CuAlSeTe (#9), chlorine-on-tellurium substitution, sublattice concentration 1/8 by DFT (r2SCAN) → computed largest gap near EF 1.384 eV, computed energy gap between occupied and unoccupied states 0.000 eV
Cd2HgZn3Se6 (#8), neutral mercury-on-cadmium antisite defect (site 1 of 2), calculated in a cell of 36 atoms by DD-r2SCANH → computed largest gap near EF 1.711 eV, computed energy gap between occupied and unoccupied states 1.711 eV
Rb2ZnP2Se6 (#2), neutral zinc-site vacancy, calculated in a cell of 44 atoms by DFT (LDA) → computed largest gap near EF 1.457 eV, computed energy gap between occupied and unoccupied states 1.457 eV
Hg2NBr (P63/mmc), Cl substituting for Br (11-fold site), 1 in 8 by r2SCAN+D3(BJ) → computed largest gap near EF 1.361 eV, computed energy gap between occupied and unoccupied states 1.361 eV
CsFeF4 (#129), rubidium-on-cesium substitution (site 2 of 2), sublattice concentration 1/4 by hybrid DFT (HSE06) (remark: not the ground state) → computed largest gap near EF 3.692 eV, computed energy gap between occupied and unoccupied states 3.692 eV, total spin moment ms of the cell 20 Bohr magnetons, largest local spin magnetic moment μ_spin 4.373 Bohr magnetons
MgZnGa4O8 (C2/m) by hybrid DFT (HSE06) → computed largest gap near EF 3.667 eV, computed energy gap between occupied and unoccupied states 3.667 eV; vs measured: Zn0.5Mg0.5Ga2O4 (alloy, spinel, Fd-3m): optical gap 4.75 eV (single crystal, 298 K, direct, from α² extrapolation, optical absorption)
CsCdBr3 (P63/mmc) by DFT (PBEsol) → computed largest gap near EF 2.853 eV, computed energy gap between occupied and unoccupied states 2.853 eV; vs measured: optical gap 4.1 eV (experimental value quoted from earlier work)
Lu2Si2O7 (#14) by hybrid DFT (HSE06) → computed largest gap near EF 6.655 eV, computed energy gap between occupied and unoccupied states 6.655 eV; vs measured: Lu2Si2O7 (C2/m): optical gap 7.15 eV (10 K, exciton peak in synchrotron VUV luminescence excitation)
2H-BaNiO3 (#194), scandium-on-barium substitution, sublattice concentration 1/6 by r2SCANh → computed largest gap near EF 2.514 eV, computed energy gap between occupied and unoccupied states 2.514 eV, total spin moment ms of the cell 1 Bohr magnetons, largest local spin magnetic moment μ_spin 0.902 Bohr magnetons
Al8As3Sb5 (Pm) by optB86b-vdW → computed largest gap near EF 0.823 eV, computed energy gap between occupied and unoccupied states 0.823 eV
Al3B3P4As2 (#156) by PBEsol+D3(BJ) → computed largest gap near EF 0.239 eV, computed energy gap between occupied and unoccupied states 0.239 eV
GeSb2SeTe3 (#8), lithium-on-germanium substitution (next to 3 Te), sublattice concentration 1/6 by hybrid DFT (HSE06) → computed largest gap near EF 0.342 eV, computed energy gap between occupied and unoccupied states 0.000 eV